First-principles data

- MnFe₅Co (space group Cm, No. 8), +0.5% biaxial strain in the (100) plane: MEAM (force field) atomic volume 11.8 Å^3/atom
- Co2Ni2Cu (space group R-3m): EAM (force field) atomic volume 11.2 Å^3/atom
- Ag2Hf2O5 (space group P4/mmm): DFT-LDA atomic volume 13.5 Å^3/atom
- Zr₄HfO₁₀ (space group Immm, No. 71): r2SCAN meta-GGA atomic volume 10.9 Å^3/atom
- Ta₅Nb₃C₈ (space group R-3m, No. 166): MACE-MPA-0 (machine-learned potential) atomic volume 11.3 Å^3/atom
- Cd₂SSe (space group P-4m2, No. 115), +1.5% biaxial strain in the (001) plane: vdW-DF-cx atomic volume 27.4 Å^3/atom
- Cs₂LiInCl₆ (space group R-3m, No. 166), -0.8% biaxial strain in the (0001) plane: PET-OMAD-S+D3(BJ) (machine-learned potential) atomic volume 25.5 Å^3/atom [measured: unstrained Cs2LiInCl6 (R-3m): volume 28.02 Å³/atom (diffraction)]
- NbSbBr (space group R3m): PBE+D3(BJ) atomic volume 23.8 Å^3/atom
- GaAlAsSb (space group R3m, No. 160): PBE+D3 atomic volume 26.1 Å^3/atom
- Sr₃ZrTi₂O₉ (space group P-3m1, No. 164): rigid-ion Morse (force field) atomic volume 12.8 Å^3/atom
- GaAl2As2Sb (space group P3m1): r2SCAN meta-GGA atomic volume 25.0 Å^3/atom
- LaYO₃ (space group P3m1, No. 156), +3% uniaxial strain along [11-20]: GGA-PBEsol atomic volume 14.7 Å^3/atom